DFT results

Calculations on Ca2BiI (R-3m) with HISS+SOC yield a theoretical band gap of 1.29 eV.
With LMBJ, we obtain for tripotassium orthovanadate (I-42m) (under biaxial strain of -2% in the (001) plane) a theoretical band gap of 5.21 eV.
Calculations on ordered CdSe0.6Te0.4 (Imm2) (under biaxial strain of -1.6% in the (010) plane) with AM05 yield a theoretical band gap of 0.38 eV. Experimentally, CdSe0.6Te0.4 (hexagonal, P63mc) has a band gap of 1.55 eV (film, optical absorption).
With HISS, we obtain for Mo3WO12 (Cm) a theoretical band gap of 2.95 eV.
With hybrid DFT (HSE06), we obtain for ordered Cd0.5Hg0.5Se0.25S0.5Te0.25 (Pm) a theoretical band gap of 0.32 eV.
Calculations on Rb2SrOsO6 (Fm-3m) with hybrid DFT (HSE06) yield a theoretical band gap of 2.11 eV.
Calculations on Ni7Cu (Fm-3m) with hybrid DFT (HSE06) yield a theoretical band gap of 0.00 eV.
Calculations on GeSi3C3Sn (R3m) with DFT (LDA) yield a theoretical band gap of 0.00 eV.
Calculations on ordered In0.6Ga0.2Al0.2N (R3m) (+3% equibiaxial strain in (10-10), other strain components zero) with B3LYP yield a theoretical band gap of 1.21 eV.
Calculations on NaSe (P-1) with DFT (PBEsol) yield a theoretical band gap of 0.85 eV.
With DFT (LDA), we obtain for Sc7InO12 (Pm) a theoretical band gap of 2.58 eV.
Calculations on MgCdZn2S4 (Cm) with hybrid DFT (HSE06) yield a theoretical band gap of 3.07 eV.
Calculations on Li5NBr2 (Immm) (applied [010]–[100] shear of +1.12%) with B1WC yield a theoretical band gap of 3.29 eV.
Calculations on Sn2TaNbO7 (Cm) (+3% strain along the [001] axis, no transverse cell relaxation) with DFT (r2SCAN) yield a theoretical band gap of 2.16 eV.
Calculations on silver thioaluminate (R-3m) (-3.6% strain along the [1-100] axis, no transverse cell relaxation) with hybrid DFT (HSE06) yield a theoretical band gap of 2.46 eV. In experiments on unstrained AgAlS2 (chalcopyrite, I-42d), the band gap is 3.13 eV.
With DFT (r2SCAN), we obtain for KCuGaBO4 (I-4) a theoretical band gap of 1.01 eV.